Computed values

spinel Si$_{3}$N$_{4}$ / B3LYP / volume: 8.3 Å³/atom; vs observed: Si3N4 (P63/m): volume 10.39 Å³/atom (150 K, diffraction)
K$_{2}$ReH$_{9}$ in P$\bar{6}$2m, no. 189 / vdW-DF-cx / volume: 11.9 Å³/atom; vs observed: volume 12.30 Å³/atom (diffraction)